Simulation summary

When rhombohedral lanthanum gallate (space group R3̄c) is calculated with rSCAN, the calculated E_gap is 4.46 eV. Experiment gives LaGaO3 (orthorhombic perovskite, Pnma) a band gap of 4.4 eV.
We ran HSEsol on CdZn₅TeS₂Se₃ (space group Cm) and found that its calculated E_gap is 1.72 eV.
When AlAsN₂O(010) surface (space group Cc) (5.8 Å slab) is calculated with PBEsol, the calculated E_gap is 1.79 eV.
When WZ indium arsenide(101̄0) surface (14.9 Å slab) is calculated with HSE06+D3(BJ), the calculated E_gap is 1.03 eV. As measured, InAs (wurtzite, P63mc) has a band gap of 0.48 eV (nanostructure, 10 K, polarized photocurrent spectroscopy).
We ran GW (G₀W₀@PBE) on B2 cesium chloride and found that its calculated E_gap is 7.82 eV. When it is measured, the band gap is 8.3 eV.
When Cd4SeS3 (space group P-43m) is calculated with revPBE, the calculated E_gap is 0.94 eV.
We ran rev-vdW-DF2 on 3R-WS2 (space group R3m) and found that its calculated E_gap is 0.99 eV. When WS2 (R3m) is measured, the optical gap is 2.07 eV (3R).
When the (010) surface of HfMoO5 (space group Cm) (3.8 Å film) is calculated with r2SCAN (remark: doubtful: the cells may differ in a second way, such as a distortion that only some of them made, so their differences needn't come from the stated change), the calculated E_gap is 2.81 eV.